Simulation summary

Calculations on InCs₂F₅ (space group P4/mmm) (+1.5% biaxial strain in the (001) plane) with SevenNet-0 (machine-learned potential) yield an average volume per atom of 25.8 Å³ per atom.
Calculations on ZrTaSnS6 (space group Cm) (-0.5% biaxial strain in the (001) plane) with r²SCAN+D3(BJ) yield an average volume per atom of 21.8 Å³ per atom.
With GGA-PBEsol, we obtain for Cd₃Pb₂S₃Se₂ (space group R3m) an average volume per atom of 29.7 Å³ per atom.
With HSE06, we obtain for BiAu₂AgBa₄ (space group R3̄m) an average volume per atom of 36.1 Å³ per atom.
Calculations on NiMnP (space group P4/nmm) with MACE-MPA-0 (machine-learned potential) yield an average volume per atom of 11.5 Å³ per atom.
Calculations on Ga₂Zn₃Se₆ (space group R3) with GGA-PBEsol yield an average volume per atom of 23.4 Å³ per atom.
With GGA-PBEsol, we obtain for Mo₃Ta (space group Immm) (-2% uniaxial strain along [001]) an average volume per atom of 15.7 Å³ per atom.
Calculations on ordered InP₀.₈Sb₀.₂ (space group I4̄m2) (+1.5% uniaxial strain along [001]) with GFN1-xTB (tight binding) yield an average volume per atom of 28.0 Å³ per atom.
With rev-vdW-DF2, we obtain for Sn₃ZrS₇Te (space group P3m1) (+0.8% uniaxial strain along [1-100]) an average volume per atom of 24.1 Å³ per atom.
Calculations on Co₂Ti (space group C2/m) with PET-OMat-S (machine-learned potential) yield an average volume per atom of 12.0 Å³ per atom. In experiments on Co2Ti (Fd-3m), the volume is 12.55 Å³/atom (diffraction).
With r²SCAN, we obtain for TaCrSr₂O₆ (space group P4/mbm) (spins alternating (100) planes) an average volume per atom of 12.3 Å³ per atom.
With rVV10, we obtain for Pt₃SnHfSe₁₀ (space group P3m1) an average volume per atom of 23.7 Å³ per atom.
Calculations on Cs2Sr2PAs (space group P4mm) (-1.5% biaxial strain in the (001) plane) with HSE06 yield an average volume per atom of 39.6 Å³ per atom.
With AM05, we obtain for mercury telluride (space group P6₃/mmc) (at 4 GPa) an average volume per atom of 31.2 Å³ per atom. Measurements on HgTe (F-43m) at ambient pressure find a volume of 33.85 Å³/atom (diffraction).
With GGA-PBEsol, we obtain for Zn₄Sr₂Ba (space group Immm) an average volume per atom of 28.6 Å³ per atom.
With r²SCAN, we obtain for CaMnSb2 (space group P4/nmm) (-1.5% biaxial strain in the (001) plane) an average volume per atom of 25.6 Å³ per atom.